Simulation summary

## rhombohedral ordered Al0.5In0.5GaO3 (R3)
GGA-PBE results
V/N: 10.5 A^3/atom

## tetragonal ordered SrHf0.5Ti0.5O3 (I4/m)
MACE-MPA-0 (machine-learned potential) results
V/N: 13.1 A^3/atom

## ScGaO3 (R3c)
GGA-PBE results
V/N: 11.0 A^3/atom

## zinc-blende indium antimonide
GGA-PBE results
V/N: 36.5 A^3/atom
observed: volume = 34.12 Å³/atom (diffraction)

## hexagonal GdNi5 (P6/mmm)
GGA-PBEsol results
V/N: 13.1 A^3/atom
observed: volume = 13.79 Å³/atom (diffraction)

## orthorhombic HfTaNbC3 (Imm2)
GGA-PBEsol results
V/N: 11.3 A^3/atom

## γ-TiCu
r²SCAN results
V/N: 14.1 A^3/atom
observed: volume = 14.22 Å³/atom (diffraction)

## AgI (Fm-3m)
vdW-DF2 results
V/N: 32.9 A^3/atom
observed: AgI (P6mm): volume = 34.45 Å³/atom (diffraction)

## cubic Cs2PtH6 (Fm-3m)
PET-OMat-S (machine-learned potential) results
V/N: 20.5 A^3/atom

## monoclinic RuCoSi2 (P21)
MACE-MPA-0 (machine-learned potential) results
V/N: 12.1 A^3/atom

## Mg2Zn2S3Te (Amm2)
DFT-LDA results
V/N: 22.7 A^3/atom

## monoclinic Ga2Al2NAs2P (Pm)
GGA-PBE results
V/N: 19.6 A^3/atom

## AlCo (P4/mmm)
DFT-LDA results
V/N: 11.0 A^3/atom

## bcc cobalt
MACE-MPA-0 (machine-learned potential) results
V/N: 11.1 A^3/atom
observed: Co (Fm-3m): volume = 11.13 Å³/atom (diffraction)

## TaNbP2 (Pmm2)
GGA-PBEsol results
V/N: 15.5 A^3/atom

## rhombohedral InAlSe3 (R3c)
PET-OMAD-S (machine-learned potential) results
V/N: 22.7 A^3/atom

## trigonal WCrP2 (P3m1)
GGA-PBE results
V/N: 13.5 A^3/atom

## cubic ordered Al0.75Ga0.25P (P-43m)
PBE+D3(BJ) results
V/N: 20.3 A^3/atom

## monoclinic Sc2InCu3O6 (C2/m)
MACE-MPA-0+D3(BJ) (machine-learned potential) results
V/N: 13.3 A^3/atom

## tetragonal Ca2TiRuO6 (P4/mmm)
DFT-LDA results
V/N: 11.0 A^3/atom

## Sc3AlN4 (Pm-3m)
GGA-PBE results
V/N: 10.9 A^3/atom

## tetragonal ordered MgS0.6Te0.4 (I-4m2)
GGA-PBE results
V/N: 27.1 A^3/atom

## monoclinic ordered Cd0.2Mg0.7Zn0.1Te (Pm)
GGA-PBEsol results
V/N: 33.0 A^3/atom

## trigonal RuCoRh (P3m1)
PET-OMat-S (machine-learned potential) results
V/N: 13.0 A^3/atom

## Al (Fm-3m)
MACE-MPA-0 (machine-learned potential) results
V/N: 16.5 A^3/atom
observed: volume = 16.41 Å³/atom (diffraction)

## monoclinic ordered Cd0.5Mg0.5MoO4 (P2)
DFT-LDA results
V/N: 11.3 A^3/atom

## triclinic Li3Ga2AlSO5 (P1)
GGA-PBEsol results
V/N: 9.8 A^3/atom

## L12 AgAu3
r²SCAN results
V/N: 17.4 A^3/atom

## NbW2Si6 (C2/m)
GGA-PBE results
V/N: 14.0 A^3/atom

## monoclinic PtPdNi2Si2Ge2 (Pm)
MACE-MPA-0 (machine-learned potential) results
V/N: 14.4 A^3/atom

## monoclinic ordered Sn0.5Ge0.5O2 (C2)
GGA-PBE results
V/N: 19.4 A^3/atom

## delafossite InCuO2
r²SCAN results
V/N: 13.7 A^3/atom
observed: volume = 13.60 Å³/atom (diffraction)